- In3AlGa2P3As3 (P31m): PBE+D3(BJ) volume 24.4 Å³ per atom
- RuCuAl (F-43m): MS2 computed band gap 0.00 eV
- SnSi6C7 (R3m), N replacing C (NC) (site 2 of 7), 14.3% N: r2SCAN computed gap between filled and empty levels 0.000 eV
- NbVO5 (Cm), (010) surface, 7.5 Å film: LDA electron affinity 5.43 eV
- ScGa3Al2N6 (Cm), neutral Ga-site vacancy (VGa) (site 3 of 3), 36-atom cell: r2SCAN mean outward shift of the defect site's first shell of neighbours 0.180 Å, largest shift of a host atom 0.249 Å
- niobium(IV) sulfide, atomically thin sheet: PBE lattice constant a 3.346 Å, height between the outermost atoms 3.125 Å
- ordered Sc0.5In0.5N (I41/amd), (001) surface, 9.1 Å film: GLLB-SC computed band gap 0.92 eV
- paraguanajuatite (dibismuth triselenide): PBE+D3(BJ) volume 28.1 Å³ per atom; vs lab value: volume 28.38 Å³/atom (diffraction)
- ordered Hf0.25Ti0.75O2 (Cmmm): PBEsol (remark: doubtful: it includes the strain energy of another functional's geometry) formation energy -3.17 eV per atom
- zincblende hafnium(IV) carbide, (110) surface, 7.1 Å film: PBE ionization energy 3.33 eV
- diphosphorus triselenide (P21/c), atomically thin sheet, 3 layers: HSE06 ionization energy 5.79 eV
- Li2NbBiO6 (R3), neutral Bi interstitial, 40-atom cell, from the pure elements: PET-OMat-S (machine-learned potential) formation energy -3.05 eV